Relaxed structures from a DFT study of Zn on Ge's site in GeO2 (P3121)

They can include metastable forms and reference structures, such as a clean host or a free molecule. Learned potentials proposed many of the starting structures, and made any amorphous part.

A periodic cell (Ge23O48Zn, charge +2, atomic moments summing to 1.7 μB), relaxed in r2SCAN with forces of up to 0.92 eV/Å left:
72
Lattice="-4.9875 -8.6387 0 -9.9751 0 0 0 0 -11.3487" pbc="T T T"
Ge -8.718 -6.257 -11.339
Ge -11.04 -1.972 -11.311
O -6.602 -0.26 -11.079
O -9.39 -4.724 -10.853
O -1.711 -0.387 -10.859
O -4.08 -4.571 -10.776
O -6.354 -2.944 -10.051
O -8.881 -7.418 -9.985
O -11.291 -2.965 -9.87
Zn -10.734 -8.603 -9.476
Ge -7.666 -8.618 -9.455
Ge -5.324 -4.261 -9.548
Ge -10.329 -4.365 -9.396
O -13.957 -8.612 -9.235
O -6.241 -5.698 -9.092
O -8.888 -1.196 -9.092
O -3.893 -1.191 -8.957
O -11.317 -5.719 -8.899
O -9.109 -4.04 -8.15
O -4.414 -3.88 -8.079
O -6.738 -8.21 -8.023
O -11.498 -8.372 -7.813
Ge -6.031 -6.639 -7.613
Ge -3.737 -2.347 -7.6
Ge -11.119 -6.738 -7.436
O -9.363 -6.767 -7.088
O -4.366 -6.831 -7.11
O -2.056 -2.585 -7.135
O -6.995 -2.869 -6.753
Ge -8.698 -3.204 -6.709
O -6.829 -5.927 -6.186
O -4.482 -1.631 -6.172
O -11.904 -5.893 -6.098
O -9.561 -1.803 -6.141
Ge -8.48 -6.246 -5.703
Ge -3.603 -6.193 -5.655
Ge -1.295 -1.91 -5.702
Ge -6.103 -1.892 -5.568
O -9.099 -4.517 -5.329
O -6.814 -0.35 -5.156
O -1.815 -0.315 -5.204
O -4.222 -4.628 -5.104
O -13.851 -7.258 -4.269
O -11.414 -3.037 -4.339
O -8.74 -7.191 -4.241
O -6.145 -2.866 -4.074
Ge -10.264 -4.263 -3.865
Ge -12.843 -8.621 -3.786
Ge -7.786 -8.611 -3.784
Ge -5.272 -4.337 -3.739
O -11.112 -5.753 -3.539
O -6.402 -5.576 -3.25
O -3.784 -1.372 -3.331
O -8.869 -1.342 -3.314
O -9.241 -3.973 -2.479
O -6.795 -8.284 -2.364
O -11.811 -8.243 -2.412
O -4.129 -4.057 -2.257
Ge -11.081 -6.703 -2.032
Ge -6.26 -6.691 -1.876
Ge -8.611 -2.413 -1.929
Ge -3.533 -2.322 -1.871
O -6.936 -2.704 -1.493
O -9.473 -6.992 -1.405
O -4.555 -6.787 -1.421
O -1.882 -2.643 -1.396
O -11.962 -5.697 -0.862
Ge -3.693 -5.367 -0.899
O -7.041 -6.009 -0.457
O -9.38 -1.779 -0.477
O -4.421 -1.807 -0.486
Ge -6.177 -1.876 -0.129

A periodic cell (Ge23O48Zn, charge +2, atomic moments summing to 1.7 μB), relaxed in r2SCAN with forces of up to 0.75 eV/Å left:
72
Lattice="-4.9875 -8.6387 0 -9.9751 0 0 0 0 -11.3487" pbc="T T T"
Ge -11.042 -2.026 -11.277
O -6.666 -0.193 -11.219
O -9.306 -4.733 -10.82
O -4.11 -4.577 -10.783
O -1.683 -0.434 -10.827
O -8.884 -7.446 -10.038
O -6.354 -2.895 -10.039
O -11.33 -3.09 -9.888
Zn -10.937 -8.148 -9.688
Ge -5.329 -4.222 -9.543
Ge -2.705 -0.018 -9.459
Ge -10.331 -4.458 -9.409
O -8.84 -0.224 -9.171
O -6.292 -5.634 -9.091
O -11.207 -5.932 -8.971
O -3.84 -1.273 -8.984
O -9.116 -1.378 -8.91
O -6.753 -8.177 -8.054
O -4.396 -3.898 -8.077
O -9.262 -4.157 -8.032
O -11.458 -8.432 -7.904
Ge -6.068 -6.606 -7.634
Ge -3.722 -2.356 -7.597
Ge -11.097 -6.836 -7.375
O -4.398 -6.809 -7.141
O -2.05 -2.607 -7.096
O -9.365 -6.865 -6.979
O -7.026 -2.892 -6.799
Ge -8.733 -3.203 -6.703
O -6.841 -5.901 -6.189
O -4.495 -1.645 -6.18
O -11.925 -5.908 -6.132
O -9.562 -1.8 -6.086
Ge -8.475 -6.219 -5.652
Ge -3.63 -6.185 -5.685
Ge -1.307 -1.893 -5.678
Ge -6.129 -1.905 -5.621
O -9.095 -4.491 -5.297
O -6.885 -0.376 -5.231
O -1.855 -0.295 -5.217
O -4.2 -4.612 -5.102
O -13.872 -7.261 -4.305
O -11.405 -2.986 -4.283
O -8.703 -7.136 -4.169
O -6.163 -2.852 -4.107
Ge -12.846 -8.61 -3.818
Ge -7.784 -8.593 -3.768
Ge -5.266 -4.303 -3.752
Ge -10.242 -4.21 -3.828
O -11.101 -5.698 -3.541
O -6.378 -5.558 -3.261
O -3.789 -1.347 -3.31
O -8.88 -1.284 -3.244
O -11.73 -8.217 -2.519
O -9.192 -3.939 -2.462
O -6.758 -8.29 -2.366
O -4.133 -4.024 -2.253
Ge -11.061 -6.676 -2.057
Ge -6.211 -6.694 -1.905
Ge -8.577 -2.378 -1.886
Ge -3.532 -2.288 -1.849
O -4.501 -6.766 -1.472
O -6.891 -2.648 -1.479
O -9.457 -6.964 -1.416
O -1.884 -2.652 -1.384
O -11.948 -5.695 -0.86
Ge -3.678 -5.332 -0.915
O -6.98 -6.028 -0.47
O -4.394 -1.76 -0.451
O -9.37 -1.836 -0.41
Ge -6.15 -1.82 -0.098
Ge -8.657 -6.26 -0.015

A periodic cell (Ge23O48Zn, charge +1, atomic moments summing to 0.9 μB), relaxed in r2SCAN with forces of up to 0.71 eV/Å left:
72
Lattice="-4.9875 -8.6387 0 -9.9751 0 0 0 0 -11.3487" pbc="T T T"
Ge -8.705 -6.252 -11.325
Ge -11.099 -1.994 -11.28
O -6.737 -0.208 -11.16
O -4.227 -4.459 -10.855
O -9.345 -4.699 -10.833
O -1.727 -0.396 -10.849
O -6.354 -2.802 -9.997
O -8.791 -7.312 -9.922
O -11.414 -3.09 -9.926
Ge -5.325 -4.146 -9.497
Ge -7.671 -8.576 -9.432
Zn -11.776 -8.539 -9.401
Ge -10.342 -4.391 -9.407
O -8.858 -0.167 -9.244
O -6.254 -5.568 -9.027
O -9.259 -1.422 -8.969
O -11.241 -5.81 -8.886
O -3.749 -1.247 -8.942
O -6.638 -8.159 -8.062
O -9.272 -3.955 -8.057
O -4.309 -3.855 -8.087
O -11.389 -8.369 -7.661
Ge -5.995 -6.584 -7.594
Ge -3.582 -2.339 -7.575
Ge -8.638 -2.426 -7.499
Ge -10.901 -6.733 -7.381
O -4.292 -6.784 -7.179
O -9.17 -6.734 -7.065
O -6.937 -2.596 -7.111
O -1.914 -2.63 -7.088
O -11.782 -5.948 -6.059
O -6.711 -5.926 -6.104
O -9.412 -1.7 -6.102
O -4.4 -1.689 -6.149
Ge -13.471 -6.258 -5.689
Ge -11.097 -1.975 -5.652
Ge -6.082 -1.908 -5.705
Ge -8.393 -6.15 -5.609
O -1.744 -0.393 -5.203
O -4.088 -4.697 -5.088
O -9.073 -4.606 -5.109
O -6.734 -0.405 -5.104
O -13.828 -7.363 -4.351
O -8.719 -7.275 -4.274
O -11.294 -3.048 -4.27
O -6.215 -3.007 -4.301
Ge -10.226 -4.366 -3.79
Ge -5.266 -4.392 -3.84
Ge -7.841 -0.064 -3.786
Ge -2.789 -0.05 -3.839
O -11.259 -5.729 -3.382
O -3.795 -1.434 -3.375
O -6.391 -5.623 -3.308
O -8.889 -1.38 -3.271
O -11.834 -8.287 -2.394
O -6.824 -8.335 -2.381
O -4.194 -4.063 -2.285
O -9.295 -4.023 -2.328
Ge -11.16 -6.741 -1.933
Ge -6.291 -6.734 -1.924
Ge -8.65 -2.452 -1.878
Ge -3.575 -2.341 -1.892
O -6.944 -2.672 -1.478
O -4.586 -6.801 -1.444
O -1.946 -2.679 -1.365
O -9.537 -7.008 -1.338
Ge -3.769 -5.359 -0.898
O -12.068 -5.796 -0.717
O -4.454 -1.684 -0.55
O -7.055 -5.99 -0.533
O -9.428 -1.806 -0.433
Ge -6.174 -1.812 -0.139

A periodic cell (Ge23O48Zn, charge +3, atomic moments summing to 0.8 μB), relaxed in r2SCAN with forces of up to 0.34 eV/Å left:
72
Lattice="-4.9875 -8.6387 0 -9.9751 0 0 0 0 -11.3487" pbc="T T T"
Ge -11.03 -2.02 -11.301
O -6.747 -0.216 -11.108
O -9.284 -4.711 -10.866
O -1.704 -0.437 -10.862
O -4.088 -4.591 -10.766
O -8.811 -7.387 -10.043
O -6.372 -2.917 -10.022
Zn -10.729 -7.924 -9.903
O -11.235 -3.017 -9.841
Ge -5.334 -4.241 -9.549
Ge -2.694 -0.044 -9.473
Ge -10.268 -4.422 -9.439
O -11.175 -5.929 -9.051
O -6.296 -5.66 -9.121
O -3.896 -1.221 -8.965
O -8.609 -0.985 -8.756
O -13.246 -8.475 -8.738
O -11.611 -8.37 -8.086
O -6.722 -8.22 -8.081
O -4.415 -3.899 -8.08
O -9.228 -4.25 -8.028
Ge -6.125 -6.617 -7.653
Ge -3.764 -2.348 -7.599
Ge -11.207 -6.738 -7.429
O -4.473 -6.795 -7.092
O -2.096 -2.625 -7.107
O -9.537 -7.04 -6.966
Ge -8.725 -3.322 -6.657
O -7.029 -2.958 -6.75
O -7 -5.937 -6.266
O -12.022 -5.86 -6.179
O -9.574 -1.878 -6.165
O -4.556 -1.616 -6.201
Ge -8.591 -6.34 -5.677
Ge -1.308 -1.925 -5.706
Ge -3.714 -6.145 -5.645
Ge -6.156 -1.935 -5.581
O -9.168 -4.593 -5.313
O -6.932 -0.385 -5.29
O -1.849 -0.327 -5.231
O -4.26 -4.568 -5.08
O -13.861 -7.239 -4.276
O -11.403 -2.999 -4.295
O -8.758 -7.231 -4.182
O -6.202 -2.831 -4.044
Ge -12.84 -8.61 -3.834
Ge -10.263 -4.226 -3.812
Ge -2.795 -0.016 -3.776
Ge -5.3 -4.284 -3.697
O -11.112 -5.722 -3.542
O -6.375 -5.601 -3.296
O -3.782 -1.405 -3.303
O -8.866 -1.301 -3.284
O -11.712 -8.253 -2.531
O -9.18 -3.946 -2.474
O -6.76 -8.323 -2.378
O -4.168 -4.035 -2.21
Ge -11.065 -6.704 -2.06
Ge -6.181 -6.734 -1.944
Ge -8.569 -2.375 -1.908
Ge -3.562 -2.298 -1.805
O -4.481 -6.799 -1.481
O -6.897 -2.646 -1.453
O -9.471 -6.996 -1.384
O -1.92 -2.706 -1.344
Ge -3.678 -5.362 -0.9
O -11.948 -5.742 -0.844
O -6.933 -6.015 -0.518
O -9.367 -1.812 -0.439
O -4.426 -1.713 -0.428
Ge -8.599 -6.221 -0.067
Ge -6.18 -1.817 -0.059

A periodic cell (Ge53O108Zn, charge +2, atomic moments summing to 1.7 μB), relaxed in r2SCAN with forces of up to 0.15 eV/Å left:
162
Lattice="7.4813 -4.3193 -11.3487 0 8.6387 -11.3487 7.4813 4.3193 11.3487" pbc="T T T"
O 7.955 2.485 -17.462
Ge 6.249 2.396 -16.981
O 5.68 3.98 -16.561
O 3.689 5.723 -15.663
O 8.601 5.609 -15.618
O 6.244 1.353 -15.524
Ge 7.247 -0.007 -15.141
Ge 9.681 4.329 -15.102
Ge 4.686 4.379 -15.137
O 6.184 7.305 -14.674
O 8.701 2.902 -14.649
O 11.163 7.24 -14.621
O 5.801 4.657 -13.805
O 8.344 0.269 -13.656
O 10.684 4.641 -13.685
Ge 6.447 6.219 -13.303
Ge 8.908 2.018 -13.159
Ge 11.372 6.198 -13.207
O 3.065 6.005 -12.892
O 5.535 1.682 -12.776
O 8.131 6 -12.823
Ge 8.809 -1.077 -12.25
O 5.642 6.794 -11.86
O 7.985 2.627 -11.82
O 10.576 6.909 -11.803
Ge 3.895 6.769 -11.53
Ge 8.888 6.672 -11.376
Ge 6.294 2.382 -11.344
O 3.455 8.384 -11.108
O 8.346 -0.178 -10.857
O 10.715 3.892 -10.853
O 5.729 3.968 -10.894
O 8.279 8.248 -10.869
O 13.236 8.266 -10.862
O 3.676 5.759 -10.056
O 6.118 1.278 -9.975
O 8.648 5.62 -9.978
O 11.148 1.263 -9.877
O 13.743 5.706 -9.87
Ge 4.668 4.409 -9.554
Ge 7.235 0.011 -9.478
Ge 9.688 4.293 -9.469
Zn 4.234 8.647 -9.468
Ge 7.316 8.638 -9.46
Ge 12.222 8.637 -9.461
O 1.018 8.683 -9.284
O 6.323 -1.435 -9.086
O 3.677 3.035 -9.057
O 1.104 7.479 -9.099
O 8.657 2.955 -8.98
O 11.185 7.3 -8.973
O 6.118 7.428 -8.933
O 8.223 0.352 -8.068
O 5.664 4.745 -8.126
O 10.691 4.667 -8.067
O 8.276 9.032 -8.052
O 13.218 9.002 -8.045
O 3.502 8.881 -7.8
Ge 3.913 1.985 -7.666
Ge 6.404 -2.391 -7.59
Ge 8.877 1.912 -7.571
Ge 11.315 6.233 -7.577
Ge 6.325 6.268 -7.579
O 8.068 -2.605 -7.067
O 5.56 1.74 -7.114
O 10.547 1.676 -7.072
O 8.006 6.05 -7.132
O 12.96 5.923 -6.996
O 2.998 5.771 -6.819
Ge 1.31 5.396 -6.696
O 3.028 2.724 -6.302
O 5.567 -1.613 -6.237
O 8.066 2.608 -6.166
O 10.498 6.937 -6.18
O 5.518 6.962 -6.174
O 13.019 2.633 -6.148
O 10.557 -1.683 -6.038
Ge 1.426 2.298 -5.772
Ge 3.902 -1.875 -5.73
Ge 6.385 2.407 -5.698
Ge 11.34 2.373 -5.657
Ge 8.824 6.701 -5.699
Ge 8.86 -1.93 -5.645
Ge 3.89 6.719 -5.591
O 0.855 4.04 -5.283
O 8.249 -0.351 -5.174
O 3.214 -0.32 -5.245
O 10.712 3.939 -5.17
O 5.792 4.001 -5.239
O 8.177 8.258 -5.21
O 3.201 8.26 -5.142
O 6.17 1.348 -4.298
O 11.169 1.314 -4.251
O 1.233 1.421 -4.274
O 8.627 5.63 -4.31
O 3.757 5.683 -4.157
O 6.189 9.978 -4.248
Ge 12.17 -0.056 -3.785
Ge 2.208 -0.014 -3.829
Ge 7.21 0.017 -3.797
Ge 4.821 4.322 -3.804
Ge 9.675 4.318 -3.789
Ge 7.203 8.617 -3.78
O 3.781 2.942 -3.451
O 13.74 2.946 -3.399
O 8.63 3.003 -3.267
O 6.158 7.291 -3.273
O 11.166 7.326 -3.327
O 8.598 11.673 -3.311
O 3.206 0.375 -2.436
O 8.194 0.369 -2.373
O 5.781 4.636 -2.36
O 10.712 4.699 -2.409
O 8.249 8.987 -2.411
O 13.154 0.332 -2.35
Ge 3.909 1.918 -2.011
Ge 8.829 1.931 -1.879
Ge 13.74 1.911 -1.934
Ge 6.383 6.225 -1.881
Ge 11.338 6.265 -1.921
Ge 8.85 10.57 -1.938
O 5.524 1.657 -1.402
O 10.504 1.7 -1.397
O 0.483 1.822 -1.446
O 8.065 6.023 -1.416
O 5.557 10.259 -1.36
O 3.032 5.914 -1.289
O 3.018 2.877 -0.79
O 12.966 2.724 -0.586
O 5.559 6.879 -0.459
O 10.542 6.966 -0.508
O 8.052 11.237 -0.514
O 8.008 2.579 -0.446
Ge 6.326 2.362 -0.001
Ge 11.322 2.408 -0.004
Ge 8.872 6.722 -0.01
Ge 6.39 11.012 0.006
Ge 3.912 6.641 0.089
O 5.667 3.886 0.545
O 10.69 3.971 0.484
O 8.209 8.277 0.487
O 6.114 1.203 1.354
O 11.198 1.344 1.395
O 8.658 5.682 1.402
Ge 9.688 4.343 1.888
Ge 7.209 8.61 1.891
Ge 4.669 4.219 1.973
O 8.646 3.016 2.397
O 6.106 7.335 2.394
O 3.689 2.856 2.471
O 5.717 4.658 3.322
O 10.72 4.732 3.272
O 8.313 8.797 3.28
Ge 8.892 1.969 3.799
Ge 6.293 6.242 3.77
Ge 3.918 1.866 3.96
O 10.581 1.732 4.219
O 7.982 5.987 4.247
O 5.663 1.861 4.29
O 8.148 2.644 5.252
Ge 6.465 2.431 5.736
O 5.819 3.992 6.242

A periodic cell (Ge23O48Zn, charge +2, net moment 2 μB), relaxed in HSE06:
72
Lattice="-4.9875 -8.6387 0 -9.9751 0 0 0 0 -11.3487" pbc="T T T"
Ge -8.721 -6.28 -11.343
Ge -11.051 -1.995 -11.298
O -6.598 -0.322 -11.063
O -9.358 -4.776 -10.804
O -4.091 -4.609 -10.786
O -1.727 -0.447 -10.821
O -6.317 -2.987 -10.091
O -8.863 -7.45 -10.021
O -11.237 -2.999 -9.887
Ge -5.287 -4.257 -9.553
Zn -10.751 -8.601 -9.478
Ge -7.67 -8.622 -9.456
Ge -10.29 -4.369 -9.387
O -13.981 -8.556 -9.296
O -6.2 -5.657 -9.069
O -8.906 -1.084 -9.082
O -11.289 -5.671 -8.859
O -3.874 -1.167 -8.919
O -6.747 -8.156 -8.071
O -9.116 -4.005 -8.136
O -4.383 -3.834 -8.124
O -11.516 -8.308 -7.842
Ge -6.047 -6.619 -7.627
Ge -3.74 -2.328 -7.593
Ge -11.136 -6.713 -7.436
O -4.42 -6.812 -7.087
O -9.413 -6.75 -7.05
O -2.089 -2.554 -7.105
Ge -8.699 -3.226 -6.687
O -7.021 -2.894 -6.686
O -6.879 -5.948 -6.228
O -4.529 -1.661 -6.196
O -11.953 -5.932 -6.112
O -9.583 -1.863 -6.131
Ge -8.493 -6.266 -5.709
Ge -3.624 -6.223 -5.661
Ge -1.295 -1.937 -5.694
Ge -6.104 -1.931 -5.543
O -9.091 -4.541 -5.322
O -1.804 -0.372 -5.178
O -4.226 -4.691 -5.068
O -6.811 -0.42 -5.123
O -11.386 -3.069 -4.36
O -13.825 -7.304 -4.312
O -8.69 -7.224 -4.278
O -6.068 -2.879 -4.063
Ge -10.235 -4.254 -3.866
Ge -12.821 -8.621 -3.788
Ge -7.752 -8.616 -3.786
Ge -5.247 -4.35 -3.727
O -11.032 -5.741 -3.543
O -3.727 -1.355 -3.296
O -8.845 -1.294 -3.268
O -6.378 -5.549 -3.225
O -9.236 -3.909 -2.51
O -11.805 -8.18 -2.45
O -6.782 -8.237 -2.395
O -4.119 -4.046 -2.258
Ge -11.081 -6.67 -2.053
Ge -6.263 -6.673 -1.883
Ge -8.627 -2.378 -1.921
Ge -3.535 -2.315 -1.866
O -6.98 -2.67 -1.477
O -9.518 -6.958 -1.381
O -4.58 -6.739 -1.43
O -1.92 -2.631 -1.355
O -11.992 -5.682 -0.926
Ge -3.697 -5.36 -0.909
O -7.072 -6.051 -0.482
O -9.427 -1.797 -0.494
O -4.456 -1.836 -0.523
Ge -6.18 -1.905 -0.133

A periodic cell (Ge23O48Zn, charge +2, net moment 2 μB), relaxed in DD-RSH-CAM:
72
Lattice="-4.9875 -8.6387 0 -9.9751 0 0 0 0 -11.3487" pbc="T T T"
Ge -8.728 -6.302 -11.339
Ge -11.065 -2.029 -11.284
O -6.581 -0.362 -11.031
O -4.109 -4.62 -10.827
O -1.744 -0.516 -10.783
O -9.332 -4.832 -10.739
O -8.842 -7.488 -10.06
O -6.276 -3.01 -10.134
O -11.178 -3.036 -9.9
Ge -5.25 -4.249 -9.582
Zn -10.708 -8.606 -9.475
Ge -7.664 -8.623 -9.459
Ge -10.252 -4.376 -9.357
O -13.985 -8.569 -9.325
O -6.146 -5.615 -9.053
O -8.909 -1.056 -9.041
O -3.853 -1.128 -8.879
O -11.25 -5.644 -8.815
O -4.355 -3.778 -8.189
O -6.757 -8.089 -8.117
O -9.132 -3.992 -8.098
O -11.51 -8.268 -7.874
Ge -6.063 -6.586 -7.642
Ge -3.747 -2.307 -7.596
Ge -11.15 -6.7 -7.433
O -4.477 -6.784 -7.055
O -2.125 -2.51 -7.08
O -9.463 -6.735 -7
Ge -8.707 -3.266 -6.646
O -7.055 -2.923 -6.598
O -6.936 -5.951 -6.28
O -4.578 -1.701 -6.227
O -11.999 -5.97 -6.13
O -9.608 -1.933 -6.108
Ge -8.507 -6.274 -5.706
Ge -3.642 -6.247 -5.661
Ge -1.299 -1.963 -5.687
Ge -6.109 -1.956 -5.522
O -9.085 -4.561 -5.316
O -1.798 -0.425 -5.151
O -6.816 -0.475 -5.089
O -4.234 -4.752 -5.025
O -11.367 -3.108 -4.388
O -13.795 -7.341 -4.349
O -8.628 -7.241 -4.303
O -5.983 -2.873 -4.056
Ge -10.214 -4.254 -3.882
Ge -12.804 -8.621 -3.787
Ge -7.72 -8.617 -3.788
Ge -5.227 -4.349 -3.71
O -10.947 -5.745 -3.55
O -3.664 -1.34 -3.273
O -6.363 -5.507 -3.197
O -8.815 -1.257 -3.228
O -9.24 -3.849 -2.554
O -11.807 -8.125 -2.484
O -6.773 -8.184 -2.426
O -4.112 -4.027 -2.265
Ge -11.087 -6.643 -2.074
Ge -6.27 -6.646 -1.892
Ge -8.642 -2.357 -1.92
Ge -3.544 -2.309 -1.87
O -4.607 -6.669 -1.457
O -7.022 -2.635 -1.459
O -9.567 -6.914 -1.352
O -1.972 -2.632 -1.304
O -12.028 -5.654 -1.014
Ge -3.708 -5.323 -0.949
O -4.502 -1.853 -0.574
O -7.108 -6.098 -0.506
O -9.479 -1.832 -0.521
Ge -6.189 -1.919 -0.137

A periodic cell (Ge23O48Zn, charge +1, atomic moments summing to 0.9 μB), relaxed in r2SCAN with forces of up to 0.51 eV/Å left:
72
Lattice="-4.9875 -8.6387 0 -9.9751 0 0 0 0 -11.3487" pbc="T T T"
Ge -8.691 -6.241 -11.344
Ge -11.057 -1.962 -11.277
O -6.765 -0.189 -11.246
O -9.334 -4.688 -10.847
O -4.18 -4.506 -10.835
O -1.714 -0.375 -10.847
O -6.313 -2.818 -9.999
O -8.804 -7.306 -9.946
O -11.279 -2.989 -9.853
Zn -12.046 -8.363 -9.547
Ge -5.298 -4.163 -9.502
Ge -7.694 -8.575 -9.446
Ge -10.314 -4.397 -9.407
O -6.27 -5.558 -9.042
O -8.725 -1.6 -8.996
O -3.759 -1.252 -8.954
O -11.286 -5.785 -8.929
O -9.01 -0.284 -8.772
O -6.667 -8.152 -8.075
O -4.285 -3.868 -8.093
O -9.25 -4.108 -8.011
O -11.605 -8.319 -7.795
Ge -6.039 -6.575 -7.604
Ge -3.598 -2.336 -7.581
Ge -10.998 -6.741 -7.428
Ge -8.617 -2.588 -7.418
O -4.336 -6.717 -7.186
O -1.937 -2.635 -7.078
O -9.282 -6.859 -7.045
O -6.932 -2.78 -6.974
O -4.421 -1.673 -6.164
O -11.824 -5.923 -6.089
O -6.803 -5.944 -6.135
O -9.433 -1.721 -6.137
Ge -13.511 -6.219 -5.698
Ge -1.139 -1.956 -5.661
Ge -6.078 -1.945 -5.659
Ge -8.477 -6.194 -5.638
O -9.096 -4.613 -5.151
O -6.776 -0.418 -5.186
O -1.747 -0.37 -5.209
O -4.126 -4.662 -5.076
O -13.84 -7.343 -4.371
O -8.741 -7.283 -4.256
O -11.294 -3.015 -4.263
O -6.158 -2.943 -4.178
Ge -5.272 -4.39 -3.795
Ge -10.214 -4.33 -3.806
Ge -7.829 -0.035 -3.83
Ge -2.779 -0.037 -3.829
O -11.235 -5.703 -3.413
O -3.759 -1.443 -3.363
O -6.397 -5.63 -3.305
O -8.857 -1.356 -3.287
O -11.773 -8.271 -2.474
O -6.803 -8.333 -2.378
O -9.269 -3.987 -2.355
O -4.164 -4.051 -2.254
Ge -11.134 -6.724 -1.972
Ge -6.264 -6.735 -1.916
Ge -8.612 -2.42 -1.893
Ge -3.548 -2.31 -1.858
O -4.558 -6.794 -1.467
O -6.923 -2.68 -1.453
O -9.513 -6.99 -1.365
O -1.936 -2.699 -1.315
Ge -3.738 -5.347 -0.928
O -12.038 -5.793 -0.746
O -7.033 -5.986 -0.528
O -9.408 -1.738 -0.472
O -4.445 -1.675 -0.521
Ge -6.171 -1.798 -0.112

A periodic cell (Ge23O48Zn, charge +1, atomic moments summing to 0.9 μB), relaxed in r2SCAN with forces of up to 0.26 eV/Å left:
72
Lattice="-4.9875 -8.6387 0 -9.9751 0 0 0 0 -11.3487" pbc="T T T"
Ge -8.687 -6.245 -11.341
Ge -11.076 -1.971 -11.284
O -6.802 -0.191 -11.221
O -9.329 -4.689 -10.855
O -4.18 -4.504 -10.837
O -1.717 -0.378 -10.848
O -6.309 -2.805 -9.984
O -8.8 -7.301 -9.939
O -11.283 -3 -9.86
Zn -12.064 -8.403 -9.511
Ge -5.296 -4.161 -9.506
Ge -7.695 -8.576 -9.447
Ge -10.309 -4.403 -9.412
O -6.277 -5.551 -9.043
O -8.675 -1.569 -8.988
O -3.757 -1.256 -8.957
O -11.269 -5.797 -8.938
O -9.035 -0.283 -8.723
O -6.67 -8.151 -8.076
O -4.279 -3.87 -8.096
O -9.249 -4.102 -8.018
O -11.621 -8.318 -7.769
Ge -6.043 -6.57 -7.609
Ge -3.594 -2.338 -7.583
Ge -10.997 -6.74 -7.429
Ge -8.604 -2.588 -7.43
O -4.339 -6.706 -7.198
O -1.929 -2.627 -7.088
O -9.283 -6.867 -7.041
O -6.924 -2.786 -6.973
O -4.415 -1.673 -6.165
O -11.829 -5.917 -6.098
O -6.801 -5.947 -6.133
O -9.421 -1.732 -6.142
Ge -13.514 -6.223 -5.705
Ge -11.105 -1.961 -5.667
Ge -6.074 -1.941 -5.664
Ge -8.477 -6.187 -5.641
O -9.1 -4.612 -5.153
O -6.76 -0.41 -5.178
O -1.733 -0.372 -5.215
O -4.132 -4.669 -5.083
O -13.839 -7.35 -4.378
O -8.724 -7.273 -4.257
O -11.295 -3.018 -4.27
O -6.158 -2.935 -4.182
Ge -5.261 -4.375 -3.79
Ge -10.218 -4.334 -3.808
Ge -7.826 -0.04 -3.831
Ge -2.768 -0.034 -3.838
O -11.227 -5.718 -3.42
O -3.76 -1.425 -3.365
O -6.389 -5.61 -3.291
O -8.853 -1.364 -3.296
O -11.79 -8.273 -2.459
O -6.794 -8.33 -2.384
O -9.281 -3.99 -2.352
O -4.168 -4.044 -2.265
Ge -11.124 -6.734 -1.976
Ge -6.262 -6.731 -1.919
Ge -8.621 -2.423 -1.893
Ge -3.575 -2.31 -1.867
O -4.547 -6.79 -1.467
O -9.506 -6.998 -1.363
O -6.937 -2.681 -1.442
O -1.963 -2.699 -1.315
Ge -3.727 -5.349 -0.919
O -12.028 -5.79 -0.752
O -7.024 -6.002 -0.52
O -9.424 -1.752 -0.471
O -4.466 -1.655 -0.534
Ge -6.188 -1.791 -0.105
